First-principles data

When LaAsTe3 (space group P21/m) (-1.5% uniaxial strain along [100]) is calculated with MACE-MPA-0 (machine-learned potential) (remark: doubtful: it relaxed to a cell whose proportions differ from the given one's by over 8%), the atomic volume is 30.8 A^3/atom.
We ran DFT (PBEsol) on Hg4SSe3 (space group Pm) and found that its atomic volume is 28.1 A^3/atom.
When Bi6TeSe5 (space group P3m1) (+2% biaxial strain in the (0001) plane) is calculated with PBE+D3(BJ), the atomic volume is 30.3 A^3/atom.
We ran rev-vdW-DF2 on BSb (space group P-6m2) and found that its atomic volume is 22.9 A^3/atom.
We ran SevenNet-l3i5 (machine-learned potential) on B2 MnPd (space group Pm-3m) (+1.5% biaxial strain in the (001) plane) and found that its atomic volume is 15.3 A^3/atom. As measured, unstrained MnPd (Pm-3m) has a volume of 15.63 Å³/atom (diffraction).
We ran GFN1-xTB (tight binding) on WMo2ReS8 (space group Pmm2) (+3% uniaxial strain along [100]) (remark: doubtful: it relaxed to a cell whose proportions differ from the given one's by over 8%) and found that its atomic volume is 17.7 A^3/atom.
When GaAl3N4 (space group Pm) (Pm order with 42% unlike pairs) is calculated with PET-OMat-S (machine-learned potential), the atomic volume is 10.9 A^3/atom.
We ran DFT (PBEsol) on SnZn3Hf4O12 (space group Im-3) and found that its atomic volume is 11.8 A^3/atom.
When Pb2SSe (space group R-3m) (-1.5% biaxial strain in the (0001) plane) is calculated with DFT (PBE), the atomic volume is 28.1 A^3/atom.
When ScYO3 (space group P3m1) is calculated with r2SCAN meta-GGA, the atomic volume is 12.4 A^3/atom.
We ran DFT (PBE) on B1 LiBr and found that its atomic volume is 20.9 A^3/atom. When it is measured, the volume is 20.81 Å³/atom (diffraction).
We ran r2SCAN meta-GGA on MgZnGe2O6 (space group C2/c) and found that its atomic volume is 11.0 A^3/atom.
When ZrWC2 (space group P-6m2) is calculated with DFT-LDA, the atomic volume is 10.9 A^3/atom.
When TaSi4C5 (space group P3m1) is calculated with GFN1-xTB (tight binding), the atomic volume is 11.8 A^3/atom.
We ran DFT (PBEsol) on AgLiCl2 (space group R-3m) (-1% uniaxial strain along [0001]) and found that its atomic volume is 18.5 A^3/atom.
When Fe3Co3Ni4 (space group P4mm) (-2% uniaxial strain along [001]) is calculated with DFT (PBE), the atomic volume is 11.1 A^3/atom.
We ran DFT (PBE) on Ga5AlSb6 (space group P3m1) and found that its atomic volume is 30.1 A^3/atom.
We ran DFT (PBEsol) on IrSi (space group P213) and found that its atomic volume is 13.2 A^3/atom. When IrSi (Pnma) is measured, the volume is 13.99 Å³/atom (diffraction).
When ScGaO3 (space group R-3) (R-3 order with 25% unlike pairs) is calculated with DFT (PBEsol), the atomic volume is 10.6 A^3/atom.
When AlB3N4 (space group P-6m2) (at 6 GPa) is calculated with rev-vdW-DF2, the atomic volume is 8.6 A^3/atom.
When antifluorite Mg2C (-2.4% uniaxial strain along [001]) is calculated with DFT-LDA, the atomic volume is 12.5 A^3/atom.
When MnFe2Ni5 (space group C222) (+2% biaxial strain in the (001) plane) is calculated with MACE-MPA-0 (machine-learned potential), the atomic volume is 11.8 A^3/atom.
When HfTi3O8 (space group P2/m) is calculated with GFN1-xTB (tight binding), the atomic volume is 9.8 A^3/atom.
We ran DFT (PBE) on In4Ga3As7 (space group R3m) (R3m order with 29% unlike pairs) and found that its atomic volume is 27.1 A^3/atom.
We ran r2SCAN meta-GGA on TiNb4VN6 (space group Pmm2) (at 12 GPa) and found that its atomic volume is 9.9 A^3/atom.
We ran GFN1-xTB (tight binding) on rhombohedral WS2 (-1.5% biaxial strain in the (0001) plane) and found that its atomic volume is 16.5 A^3/atom. Experiment gives unstrained WS2 (R3m) a volume of 17.74 Å³/atom (diffraction).
We ran MACE-MPA-0 (machine-learned potential) on Ba2MnCdO4 (space group P4/mmm) (+1.2% biaxial strain in the (001) plane) and found that its atomic volume is 19.1 A^3/atom.
We ran PBE+D3(BJ) on ReSSe (space group P-1) (-1% biaxial strain in the (001) plane) and found that its atomic volume is 18.8 A^3/atom.
We ran DFT (PBEsol) on pyrochlore Cd2Ta2O7 and found that its atomic volume is 12.8 A^3/atom. As measured, it has a volume of 12.71 Å³/atom (diffraction).
We ran r2SCAN meta-GGA on ZrNbN2 (space group Fd-3m) and found that its atomic volume is 11.4 A^3/atom.
When Au2CuSn (space group P3m1) is calculated with DFT (PBE), the atomic volume is 19.1 A^3/atom.
When Ag5CuSn2 (space group Pm) (+2% uniaxial strain along [010]) is calculated with PET-OMat-S (machine-learned potential), the atomic volume is 18.8 A^3/atom.